DFT results

Within HSE, YSc2Ga2N5 (No. 166) is found to have a calculated smallest valence-to-conduction band gap at the same k-point of 2.751 eV.
CdZn7S8 (No. 156) (strained +3.6% in shear between [0001] and [1-100]) was studied in GGA-PBE (remark: without LO-TO splitting), where its ω_max(Γ) equals 330 cm-1.
Within GGA-PBE, Ge8SSe7 (No. 6) (biaxially strained by +1.5% in the (001) plane) is found to have an average electron effective mass of 0.26 m0.
TmFe2In (No. 225) was studied in r²SCAN, where its DOS within ~0.2 eV of EF equals 2.409 states/eV per atom, its average electron speed at the Fermi level equals 1.296 10⁵ m/s, its electron spin polarization in an energy window around EF equals -79.52 % and its largest single-site spin moment (m_max) equals 2.985 μ_B.
B2 CdAg was studied in SCAN, where its average volume per atom equals 18.4 Å³ per atom. Experimentally, it has a volume of 18.46 Å³/atom (diffraction).
Ag6AlSb (No. 25) was studied in GGA-PBE, where its ΔEf equals -0.01 eV/atom.
SnGe6Pb (No. 156) was studied in SevenNet-0 (machine-learned potential), where its ΔEf equals 0.09 eV/atom.
Within rev-vdW-DF2, Pd2Se3S (Pc) (at 2 GPa) is found to have a DOS within ~0.4 eV of EF of 0.561 states/eV per atom.
SrCaSn2O6 (No. 121) was studied in LDA, where its ΔEf equals -2.56 eV/atom.
Sn3SiO8 (No. 12) was studied in GGA-PBEsol, where its harmonic mean of the directional hole effective masses equals 1.480 m0.
KInOSe (No. 25) (-1.2% [100] uniaxial strain) was studied in GGA-PBEsol, where its average volume per atom equals 25.4 Å³ per atom.
Within PET-MAD-S 1.6 (machine-learned potential), Ti4C3N (No. 221) (+3% [001] uniaxial strain) is found to have an average volume per atom of 10.2 Å³ per atom.
AsF5 (No. 87) was studied in GW (G0W0 from PBEsol), where its calculated band gap Eg equals 8.16 eV.
SnGe (No. 194) (at a pressure of 6 GPa) was studied in PW91, where its N(EF) equals 0.518 states/eV per atom.
Within GGA-PBEsol, cubic BaTiO3 (remark: doubtful) is found to have a harmonic mean of the directional hole effective masses of 1.117 m0.
HfGeO4 (R-3m) (on the lattice of HfZrO4) was studied in r²SCAN, where its average electron effective mass equals 0.34 m0.
In6P5As (No. 25) was studied in PET-OMat-S (machine-learned potential), where its Hill shear modulus equals 30.41 GPa and its E_Hill equals 77.27 GPa.
BAl3As4 (Amm2) was studied in PET-OMat-S+D3(BJ) (machine-learned potential), where its average volume per atom equals 20.4 Å³ per atom.
Within GGA-PBEsol, In3GaSb4 (No. 156) (biaxially strained by +4.5% in the (0001) plane) is found to have an average volume per atom of 35.4 Å³ per atom.
Within MACE-MPA-0 (machine-learned potential), SrSnSe3 (No. 186) (remark: without LO-TO splitting) is found to have an ω_max(Γ) of 201 cm-1.
InAlO3 (R32) was studied in SevenNet-l3i5 (machine-learned potential), where its average volume per atom equals 10.9 Å³ per atom.
TaCo2 (Fd-3m) (-0.5% biaxial strain in the (111) plane) was studied in LDA, where its calculated band gap Eg equals 0.00 eV.
MgZnTe2 (No. 156) (+1.6% (0001) biaxial strain, out-of-plane dimension fixed) was studied in GLLB-SC, where its calculated band gap Eg equals 2.08 eV.
ScTaO4 (No. 88) (strained +1.12% in shear between [110] and [001]) was studied in r²SCAN (remark: doubtful: the result may have an error that comes from the set-up or the analysis), where its average electron effective mass equals 1.74 m0.